r2SCAN+U+rVV10 gives HfVCl6 in P-31c a bulk modulus of 18 GPa.
r2SCAN meta-GGA predicts that LaMg8Al4 in I4/mmm has a bulk modulus of 53 GPa.
r2SCAN+U+rVV10 gives Na3MoO4 in Pmn21 a bulk modulus of 43 GPa.
DFT (PBEsol) predicts that Nb3Ni2Si in Fd-3m has a bulk modulus of 203 GPa.
r2SCAN meta-GGA predicts that InNbS2 in P-6m2, hexagonal has a bulk modulus of 57 GPa.
r2SCAN+rVV10 gives BiInSe in Pnma, orthorhombic a bulk modulus of 29 GPa.
r2SCAN meta-GGA predicts that Y4Ga2O in I4/mmm has a bulk modulus of 77 GPa.
Measurements on LaPtGe (I41md) find a bulk modulus of 144 GPa (tetragonal, non-centrosymmetric ordered alpha-ThSi2 type, 300 K, high-pressure synchrotron powder XRD). r2SCAN meta-GGA gives LaPtGe in I41md, tetragonal a bulk modulus of 109 GPa.